Calculations on Mg2GeZnO4 (space group R3m) (on the lattice of Mg2CdZnO4) with PBE yield an average nearest-neighbor distance of 2.172 Å and a ⟨d⟩ from the Ge site to its 6 NNs of 2.363 Å.
Calculations on orthorhombic C1 Sn2 Te6 (space group C222, orthorhombic) with PET-OMat-S (machine-learned potential) yield a volume of 45.2 Å³ per atom.
Calculations on AuPd3Sn4 (space group C2/m) with PBEsol yield a DOS within ~0.2 eV of E_F of 0.469 states/eV per atom.
Calculations on VCr3Si4 (space group R3) with PET-OMat-S (machine-learned potential) yield a lowest ω_opt(Γ) (< 0 if imaginary) of 173.0 cm⁻¹.
Calculations on monoclinic Hf1 Pd1 Se4 (space group P2/m, monoclinic) with rev-vdW-DF2 yield a volume of 22.7 Å³ per atom.
When In0.5Ga0.5P (phase not stated) is measured, the band gap is 1.8 eV. With revTPSS, we obtain for trigonal ordered In0.5Ga0.5P (space group P3m1, trigonal) a calculated energy gap of 0.71 eV.
With WC, we obtain for tetragonal Ge2 Pb1 Sn1 (space group P-4m2, tetragonal) a DOS within ~0.2 eV of E_F of 0.116 states/eV per atom.
With LDA, we obtain for monoclinic Al1 Ga2 In1 P4 (space group Cm, monoclinic) a calculated energy gap of 1.17 eV.
Calculations on tetragonal Ge1 Hf1 O8 Zr2 (space group I-4, tetragonal) ((001)-plane biaxial strain: +0.5%) with GLLB-SC yield a calculated minimum direct band gap of 7.248 eV.
Calculations on tetragonal Ge3 S1 Te2 (space group I4/mmm, tetragonal) with MACE-MPA-0 (machine-learned potential) (remark: without LO-TO splitting) yield a maximum zone-center phonon frequency (no LO-TO splitting) of 159 cm⁻¹.
Calculations on orthorhombic ordered Hf0.5Zr0.5O2 (space group Cmmm, orthorhombic) with PBE (remark: doubtful: it includes the strain energy of another functional's geometry) yield an E − E(Pmmn) of -19.89 meV/atom.
Calculations on orthorhombic ordered W0.5Mo0.5 (space group Cmmm, orthorhombic) with LDA (remark: without LO-TO splitting) yield a maximum zone-center phonon frequency (no LO-TO splitting) of 255 cm⁻¹.
With MACE-MPA-0 (machine-learned potential), we obtain for monoclinic Ni1 Pd3 Pt4 Si8 (space group Pm, monoclinic) ((001)-plane biaxial strain: +1%) an E_strain of 2.379 meV/atom and a mean in-plane normal stress in the tension-positive convention of 2.558 GPa.
With PET-OMAD-S (machine-learned potential), we obtain for orthorhombic Al2 As2 In1 Sb1 (space group Imm2, orthorhombic) (remark: without LO-TO splitting) a maximum zone-center phonon frequency (no LO-TO splitting) of 345 cm⁻¹.
With PBEsol, we obtain for tetragonal Ba1 Ca1 O6 Ti2 (space group P4mm, tetragonal) a volume of 12.1 Å³ per atom.
Calculations on orthorhombic Ba2 Ge2 Ni1 O7 (space group P21212, orthorhombic) with PBE+U yield an a-axis length of 8.398 Å, a b-axis length of 8.576 Å and a c-axis lattice parameter of 5.576 Å.
With MACE-MPA-0 (machine-learned potential), we obtain for rhombohedral Co1 Mn1 Pt6 (space group R-3m, rhombohedral) an elastic constant C11 of 275.1 GPa, an elastic constant C12 of 213.0 GPa, an elastic constant C13 of 155.5 GPa, an elastic constant C33 of 343.4 GPa and an elastic constant C44 of -1.57 GPa.
Calculations on trigonal C4 Si3 Ta1 (space group P3m1, trigonal) with PBE yield a volume of 11.5 Å³ per atom.
With MACE-MPA-0 (machine-learned potential), we obtain for Zr2Ti2CN3 (space group R-3m) a volume of 11.1 Å³ per atom.
With PBE+D3(BJ), we obtain for trigonal Ga1 O3 Sc1 (space group P3m1, trigonal) a total (electronic + ionic) dielectric constant of 12.9.
With CHGNet 0.3.0+D3(BJ) (machine-learned potential), we obtain for tetragonal Mg1 O6 Sn5 (space group P4mm, tetragonal) ((001)-plane biaxial strain: -1.5%) an E_strain of 2.696 meV/atom and a mean in-plane normal stress in the tension-positive convention of -1.744 GPa.
Calculations on NaSc2FeO6 (space group R-3) (on the lattice of NaLa2FeO6) with PBEsol yield a maximum local spin moment of 2.285 μB.
With WC, we obtain for rutile TiO2 (space group P42/mnm) (+2.25% biaxial strain in the (001) plane, other dimensions held) a lowest ω_opt(Γ) (< 0 if imaginary) of -124.1 cm⁻¹.
Calculations on tetragonal Au1 Zr2 (space group I4/mmm, tetragonal) with LDA yield a lowest ω_opt(Γ) (< 0 if imaginary) of 94.78 cm⁻¹.
Measurements on Hf1 O2 (phase not stated) find a formation enthalpy of -1094 kJ/mol, or -3.78 eV/atom. With LAK, we obtain for orthorhombic Hf1 O2 (space group Pca21, orthorhombic) (remark: doubtful: it includes the strain energy of another functional's geometry) an E_f of -3.92 eV per atom.
With LDA, we obtain for a sheet of ordered W0.5Mo0.5O3 a vertical distance between the top and bottom atoms of 6.279 Å.
Experiment gives InGaO3 (β-Ga2O3 type, C2/m) a band gap of 3.3 eV (approximate). With HSE06, we obtain for hexagonal InGaO3 (space group P63/mmc) a calculated energy gap of 3.26 eV.
Experiment gives Ca1 H1 I1 (P4/nmm) a volume of 24.70 Å³/atom (diffraction). With PET-OMAD-S (machine-learned potential), we obtain for hexagonal Ca1 H1 I1 (space group P63/mmc, hexagonal) a volume of 21.5 Å³ per atom.
Calculations on tetragonal Al6 Co1 Cu2 Mn3 (space group P4/mmm, tetragonal) with SevenNet-0 (machine-learned potential) yield an elastic constant C44 of 89.56 GPa.
With PBE, we obtain for w-BN (space group P63mc, hexagonal) ((0001)-plane biaxial strain: +0.75%) a lowest ω_opt(Γ) (< 0 if imaginary) of 471.1 cm⁻¹.
With PBEsol, we obtain for monoclinic Hf1 Nb1 O8 Ru2 (space group P2/m, monoclinic) a ⟨d⟩ from the Nb site to its 6 NNs of 2.007 Å.
With rev-vdW-DF2, we obtain for NbW2MoS8 (space group Pmm2) a density of 6.177 g/cc, an average nearest-neighbor distance of 2.421 Å, an a-axis length of 3.212 Å, a b-axis length of 12.22 Å, a c-axis lattice parameter of 5.570 Å and a ⟨d⟩ from the S site to its 3 NNs of 2.429 Å.